| Compound | Symmetry | System | experimental value | Method | Remark | Mean atomic volume [Å^3/atom] |
|---|---|---|---|---|---|---|
| CuS | Pmmn | - | CuS (P63/mmc): volume 17.01 Å³/atom (diffraction) | r²SCAN+D3(BJ) | - | 16.9 |
| RuPtNiAl3 | P4mm | - | - | HSE06 | - | 13.1 |
| Y2HfIn3 | P4/mmm | - | - | WC | - | 23.7 |
| Al6GaSb3As4 | R3m | - | - | rVV10 | - | 26.7 |
| Dy4Ni4BiSb3 | P-43m | - | - | PET-OMat-S (machine-learned potential) | - | 21.6 |
| HgTe | F-43m | (001) plane strained biaxially by -3% | unstrained HgTe (F-43m): volume 34.01 Å³/atom (diffraction) | Stillinger-Weber (force field) | - | 32.9 |
| ZnCdO2 | P4/mmm | - | - | r2SCAN | - | 11.6 |
| Mg2Hg2RhNi | C2 | - | - | HSE06 | - | 19.5 |
| Si3Ge7 | R3m | - | - | PBEsol | - | 21.9 |
| HgGeS | P3m1 | - | - | MS0 | - | 24.1 |
| Pb4GeSn3 | Amm2 | (010) plane strained biaxially by -0.8% | - | HSE06 | - | 36.3 |
| YInGaAlN4 | Pm | - | - | r2SCAN | - | 13.5 |
| La2RuAgC | P4/mmm | - | - | SevenNet-0 (machine-learned potential) | - | 22.7 |
| Cs2KOI | P4/mmm | - | - | sX-LDA | - | 34.0 |
| WNi2 | P6/mmm | - | - | HISS | - | 11.8 |
| B2 TiCo | Pm-3m | - | - | r²SCAN+rVV10 | - | 13.2 |
| Ta4AlW5 | P4/mmm | (001) plane strained biaxially by +1% | - | TPSS | - | 16.6 |
| Mg2Ge3S3Se2 | R-3m | - | - | BLYP | - | 22.3 |
| Cd4S2SeTe | I-4 | - | - | LDA | - | 27.2 |
| InGaAsSb | Pmm2 | - | - | HISS | - | 28.1 |
| LuScAu2O6 | P2/m | (100) plane strained biaxially by +4.5% | - | mBEEF | - | 14.4 |
| BaLaO | P4/nmm | - | - | AM05 | - | 37.8 |
| Ti2IrAl5 | C222 | - | - | r2SCAN | - | 15.2 |
| fluorite-type Al2Cu | - | - | Al2Cu (I4/mcm): volume 14.96 Å³/atom (diffraction) | TM | - | 15.5 |
| Mg3GeSe4 | I-42m | - | - | PBEsol | - | 27.3 |
| Ga3Al5P8 | P3m1 | - | - | r2SCAN | - | 20.5 |
| CaAl2O4 | P21/m | (001) plane strained biaxially by -0.8% | unstrained CaAl2O4 (P21/c): volume 12.73 Å³/atom (diffraction) | r2SCAN | - | 10.2 |
| LaPt2Sn | R-3m | - | - | vdW-DF2 | - | 25.1 |
| Ba3InN | Pm-3m | - | - | TM | - | 33.8 |
| θ-MnN | - | uniaxial [110] strain of -3% | - | MACE-MPA-0 (machine-learned potential) | doubtful | 8.9 |
| Ta2AlC MAX phase | - | (10-10) plane strained biaxially by +1.2% | - | HSE06 | - | 14.4 |
| K2SCl4I2 | I4/m | - | - | r²SCAN-L | - | 30.4 |